{"compound": "orthorhombic ThNi2Si", "space_group": "Pmma", "method": "r2SCAN", "net moment [μB/atom]": 0.00}
{"compound": "monoclinic CsAgFeF6", "space_group": "C2/c", "measured": "CsAgFeF6 (Pnma): volume = 16.27 Å³/atom (diffraction)", "method": "r2SCAN", "volume [Å³/atom]": 17.1}
{"compound": "PbPtF6", "space_group": "R-3m", "method": "r2SCAN", "volume [Å³/atom]": 13.6}
{"compound": "monoclinic Bi2OCl2F2", "space_group": "C2/m", "system": "(20-1) surface", "method": "r²SCAN+rVV10", "surface energy [J/m2]": 0.26}
{"compound": "tetragonal SrBiO2Cl", "space_group": "I4mm", "measured": "SrBiO2Cl (Cmcm): band gap = 3.5 eV (powder)", "method": "r²SCAN+rVV10", "theoretical band gap [eV]": 2.26}
{"compound": "cubic Cu2MgO4", "space_group": "Fd-3m", "method": "r2SCAN", "largest atomic moment [μB]": 1.04, "magnetisation [T]": 0.65}
{"compound": "monoclinic strontium metasilicate", "space_group": "Cm", "method": "PBE", "theoretical band gap [eV]": 4.56}
{"compound": "monoclinic PbCuNiF6", "space_group": "P21", "method": "r2SCAN", "volume [Å³/atom]": 13.8}
{"compound": "trigonal Bi4MgTe7", "space_group": "P-3m1", "method": "HSE06", "theoretical band gap [eV]": 0.98}
{"compound": "tetragonal NaMgN", "space_group": "P4/nmm", "method": "r2SCAN", "density [g/cm³]": 2.51, "energy above competing phases [meV/atom]": 90, "cohesive energy [eV/atom]": 2.97}
{"compound": "monoclinic TlAgCdSe2", "space_group": "P21/c", "method": "HSE06", "theoretical least direct gap [eV]": 1.07}
{"compound": "trigonal Ba2PdBr2", "space_group": "P-3m1", "method": "HSE06", "theoretical least direct gap [eV]": 2.08}
{"compound": "rhombohedral Sr2FeTiO6", "space_group": "R-3m", "method": "r²SCAN+U", "energy of formation [eV/atom]": -2.82}
{"compound": "trigonal KBaBiCl6", "space_group": "P31c", "method": "HSE06", "theoretical band gap [eV]": 4.10}
{"compound": "rhombohedral K3Au4", "space_group": "R-3m", "method": "r2SCAN", "theoretical band gap [eV]": 0.00}
{"compound": "hexagonal CaAlSn", "space_group": "P63/mmc", "method": "r2SCAN", "shear modulus [GPa]": 33.6, "Young's modulus [GPa]": 81}
{"compound": "Li2Fe2(SO4)2F3", "space_group": "R3", "method": "r²SCAN+U", "density [g/cm³]": 3.12, "energy above competing phases [meV/atom]": 36}
{"compound": "Pa3UN6", "space_group": "R3", "method": "PBE", "energy of formation [eV/atom]": -1.45}
{"compound": "orthorhombic zinc tellurite", "space_group": "Pnma", "measured": "ZnTeO3 (Pbca): density = 5.31 g/cm³ (experimental, not X-ray density)", "method": "r2SCAN", "density [g/cm³]": 6.54, "cohesive energy [eV/atom]": 3.71}
{"compound": "YPaO4", "space_group": "I41/amd", "method": "HSE06", "theoretical least direct gap [eV]": 4.75}
{"compound": "monoclinic Ni5MnO8", "space_group": "C2/m", "method": "r²SCAN+U", "net moment [μB/atom]": 0.21}
{"compound": "cubic TaOsAs", "space_group": "F-43m", "method": "PBE", "energy of formation [eV/atom]": -0.24}
{"compound": "tetragonal Rb2MnGaO4", "space_group": "I-4", "method": "PBE", "net moment [μB/atom]": 0.00}
{"compound": "tetragonal TiV4SiSb2", "space_group": "I4/mcm", "method": "r2SCAN", "theoretical band gap [eV]": 0.00}
{"compound": "Rb2CaSi4", "space_group": "P21/m", "method": "r2SCAN", "energy of formation [eV/atom]": -0.23}
{"compound": "monoclinic Na2(N3)F", "space_group": "C2/m", "method": "the RPA on the volume (on PBEsol's orbitals)", "volume by the RPA [Å³ per atom]": 13.09}
{"compound": "rhombohedral CrRu3Si3Te", "space_group": "R3", "method": "r2SCAN", "volume [Å³/atom]": 14.7}
{"compound": "monoclinic Ca2YOsO6", "space_group": "P21/c", "method": "r2SCAN", "theoretical band gap [eV]": 1.15}
{"compound": "orthorhombic BaFe4O5", "space_group": "Immm", "method": "r²SCAN+U", "volume [Å³/atom]": 12.2}
{"compound": "orthorhombic YPtSi", "space_group": "Pnma", "method": "PBE", "density [g/cm³]": 9.18, "energy above competing phases [meV/atom]": 7, "cohesive energy [eV/atom]": 5.97, "states at Fermi level [per eV per atom]": 0.45}
{"compound": "Cs3VCO8", "space_group": "Cm", "method": "PBE", "density [g/cm³]": 3.75, "energy above competing phases [meV/atom]": 42, "cohesive energy [eV/atom]": 4.78}
{"compound": "cubic Cs2NaIrF6", "space_group": "Fm-3m", "method": "r²SCAN+rVV10", "energy of formation [eV/atom]": -2.58}